According to PBE, the (111) surface of cubic potassium hexabromoplatinate(IV) (film thickness 11.5 Å) has an ionization energy of 6.2 eV. According to PW91, W3MoGe2Si6 in Imm2, No. 44 has a density of states within about 0.4 eV of the Fermi level of 0.168 states/eV per atom. According to MACE-MPA-0 (machine-learned potential), the (010) surface of Li2CuO2 in Immm (7.4 Å film) has a surface energy of 0.7 J/m2. According to HSE06@PBE, a neutral Zn-on-Mg antisite (site 2 of 2) in Mg2Zn3O5 in R3m (30-atom cell) has a computed widest gap near the Fermi level of 2.869 eV and a computed gap between filled and empty levels of 2.869 eV. As measured, Zn0.6Mg0.4O (alloy, wurtzite, P63mc) has an optical gap of 4.35 eV (film, 298 K, approximate, excitonic absorption edge, barrier layers, optical transmittance). At the PBEsol level, the (11-20) surface of Si2GeSn in P3m1, No. 156 (hydrogen-terminated film, 8.2 Å thick) shows an ionization energy of 4.7 eV. According to vdW-DF2, a 2D form of NbMoSe4 in Pmmn, No. 59 (2 layers thick) has a density of states within about 0.2 eV of the Fermi level of 0.655 states/eV per atom. According to PET-OMAD-S (machine-learned potential), K2NiF4-type Ba2RuO4 has a volume of 15 Å³/atom. At the HSE06+D3(BJ) level, SrBiO2Cl in Cmcm, No. 63 shows a computed band gap of 4.5 eV. Experiment gives it a band gap of 3.5 eV (powder). According to PBEsol, a (100) slab of RbC2N3 (with a thickness of about 9 Å) has a lattice constant a of 6.506 Å, a lattice constant b of 7.625 Å, a mean distance to the nearest neighbour of 1.488 Å and a height between the outermost atoms of 7.063 Å. At the LDA level, As incorporated on the Ge sublattice in YAl2Ge2 in P-3m1, No. 164 (1 of 12 replaced) shows a density of states within about 0.4 eV of the Fermi level of 0.312 states/eV per atom. At the LAK level, the (100) surface of beta-GaAlO3 in C2/m, No. 12 (film thickness 5.9 Å) shows an ionization energy of 7.2 eV. At the PBE level, the (100) surface of ZrTiO4 in Pmma (3.9 Å film) shows a surface energy of 0.6 J/m2.